We ran optB88-vdW on 1T-platinum disulfide (space group #164) and found that its lowest optical phonon at the zone centre (negative if imaginary) is 286.4 cm⁻¹.
We ran HSE06 hybrid DFT on GaIn3P3As (space group #6) (-2.25% biaxial strain in the (001) plane, other dimensions held) and found that its lowest optical phonon at the zone centre (negative if imaginary) is 56.10 cm⁻¹.
We ran r2SCAN meta-GGA on Mg4K2Cs2SbP3 (space group #107) and found that its lowest optical phonon at the zone centre (negative if imaginary) is 45.50 cm⁻¹.
When RhSrKH6 (space group #216) (+3% biaxial strain in the (110) plane) is calculated with r2SCAN meta-GGA, the lowest optical phonon at the zone centre (negative if imaginary) is 104.5 cm⁻¹, the mean electronic relative permittivity is 3.332 and the long-wavelength refractive index (mean over directions) is 1.825.
We ran rev-vdW-DF2 on indium monotelluride (space group #160) and found that its lowest optical phonon at the zone centre (negative if imaginary) is 32.26 cm⁻¹.
When La3CSb (space group Pm-3m) is calculated with DFT (PBEsol), the lowest optical phonon at the zone centre (negative if imaginary) is 86.31 cm⁻¹.
When ZnHg3SeTe3 (space group #25) (+0.8% biaxial strain in the (001) plane) is calculated with Stillinger-Weber (force field), the lowest optical phonon at the zone centre (negative if imaginary) is 39.90 cm⁻¹.
When NbCd2YO6 (space group #146) is calculated with DFT (PBEsol), the lowest optical phonon at the zone centre (negative if imaginary) is 74.69 cm⁻¹, the mean electronic relative permittivity is 5.310, the long-wavelength refractive index (mean over directions) is 2.304 and the birefringence (extraordinary less ordinary index) is -0.081.
Experimentally, unstrained ZnS (F-43m) has a thermal conductivity of 27 W/(m K) (300 K). Experimentally, unstrained ZnS (phase not stated) has a thermal conductivity of 27.2 W/(m K) (293 K). Experimentally, unstrained ZnS (wurtzite, P63mc) has a thermal conductivity of 27 W/(m K) (in the basal plane). When 4H-zinc sulphide (+1.2% uniaxial strain along [11-20]) is calculated with r2SCAN meta-GGA, the lowest optical phonon at the zone centre (negative if imaginary) is 56.67 cm⁻¹, the mean lattice thermal conductivity at 300 K is 29.27 W/(m K), the lattice thermal conductivity across the c axis at 300 K is 30.04 W/(m K), the lattice thermal conductivity along the c axis at 300 K is 27.73 W/(m K) and the mean lattice thermal conductivity at 300 K with a single isotope of each element is 31.72 W/(m K).
When C11b PdTi2 is calculated with r2SCAN meta-GGA, the lowest optical phonon at the zone centre (negative if imaginary) is 153.6 cm⁻¹.
We ran HSE06 hybrid DFT on Zn2KBO3Cl2 (space group #155) and found that its lowest optical phonon at the zone centre (negative if imaginary) is 46.32 cm⁻¹.
We ran HSE06 hybrid DFT on InScO3 (space group #194) and found that its lowest optical phonon at the zone centre (negative if imaginary) is -96.86 cm⁻¹.
We ran DFT (PBEsol) on FrKAg2Te2 (space group P-3m1) and found that its lowest optical phonon at the zone centre (negative if imaginary) is 35.69 cm⁻¹.
We ran MACE-MPA-0+D3(BJ) (machine-learned potential) on RbK2LaBr6 (space group R3) and found that its lowest optical phonon at the zone centre (negative if imaginary) is 34.52 cm⁻¹.
We ran DFT (PBEsol) on AgMgBa (space group #139) and found that its lowest optical phonon at the zone centre (negative if imaginary) is 56.08 cm⁻¹, its resistivity from phonons at 300 K (in the basal plane) is 23.88 μΩ cm, its resistivity from phonons at 300 K (along c) is 73.46 μΩ cm, its electron-phonon coupling constant λ is 0.402 and its electrons' mean free path at 300 K is 6.685 nm.
We ran DFT (PBEsol) on AlW2C (space group #194) (-0.75% biaxial strain in the (10-10) plane) and found that its lowest optical phonon at the zone centre (negative if imaginary) is 57.23 cm⁻¹.
We ran DFT (PBEsol) on Cd4BeSe3Te2 (space group #44) (at 1 GPa) and found that its lowest optical phonon at the zone centre (negative if imaginary) is 25.37 cm⁻¹.
We ran PET-OMat-S (machine-learned potential) on In4P2AsSb (space group R3m) and found that its lowest optical phonon at the zone centre (negative if imaginary) is 30.41 cm⁻¹, its mean lattice thermal conductivity at 300 K is 6.842 W/(m K), its lattice thermal conductivity across the c axis at 300 K is 7.854 W/(m K), its lattice thermal conductivity along the c axis at 300 K is 4.818 W/(m K) and its mean lattice thermal conductivity at 300 K with a single isotope of each element is 6.857 W/(m K).
When InCu2LaO4 (space group #164) (+1.5% biaxial strain in the (0001) plane) is calculated with r2SCAN meta-GGA, the lowest optical phonon at the zone centre (negative if imaginary) is 29.44 cm⁻¹.
When ZnBaSbH (space group #156) is calculated with DFT (PBEsol), the lowest optical phonon at the zone centre (negative if imaginary) is 98.88 cm⁻¹.
When Al4NAsSb2 (space group #160) is calculated with PET-OMAD-S (machine-learned potential), the lowest optical phonon at the zone centre (negative if imaginary) is 21.95 cm⁻¹.
When Ti2TaC3 (space group P-3m1) is calculated with DFT (PBEsol), the lowest optical phonon at the zone centre (negative if imaginary) is 142.9 cm⁻¹.
We ran r2SCAN meta-GGA on PdCoMn4Ti6 (space group #139) and found that its lowest optical phonon at the zone centre (negative if imaginary) is 93.14 cm⁻¹.
We ran HISS+SOC on chalcopyrite CuBSe2 (-1.5% biaxial strain in the (100) plane) and found that its lowest optical phonon at the zone centre (negative if imaginary) is 77.15 cm⁻¹.
We ran HSE06 hybrid DFT on Ga2Au2Ba (space group #139) (+0.75% uniaxial strain along [001]) and found that its lowest optical phonon at the zone centre (negative if imaginary) is 55.49 cm⁻¹.
When beta-MoSi2 (space group P6222) (+3.6% shear strain between [1-100] and [0001]) is calculated with r2SCAN meta-GGA, the lowest optical phonon at the zone centre (negative if imaginary) is 199.1 cm⁻¹.
When ZnAgCd2 (space group #6) is calculated with r2SCAN meta-GGA, the lowest optical phonon at the zone centre (negative if imaginary) is 48.25 cm⁻¹.
We ran MACE-MPA-0 (machine-learned potential) on GaAgZr4 (space group #97) (-0.8% uniaxial strain along [100]) and found that its lowest optical phonon at the zone centre (negative if imaginary) is 52.93 cm⁻¹.
We ran WC on MgHg4Se4Te (space group I-4m2) (+3.6% biaxial strain in the (001) plane) and found that its lowest optical phonon at the zone centre (negative if imaginary) is 15.76 cm⁻¹.
When Al3CoTa2 (space group #166) is calculated with HSE06 hybrid DFT, the lowest optical phonon at the zone centre (negative if imaginary) is 112.0 cm⁻¹.
We ran rVV10 on WTe3Se8 (space group #166) (at 2 GPa) and found that its lowest optical phonon at the zone centre (negative if imaginary) is 44.55 cm⁻¹.
We ran Stillinger-Weber (force field) on Zn3CdSe4 (space group #160) and found that its lowest optical phonon at the zone centre (negative if imaginary) is 47.70 cm⁻¹.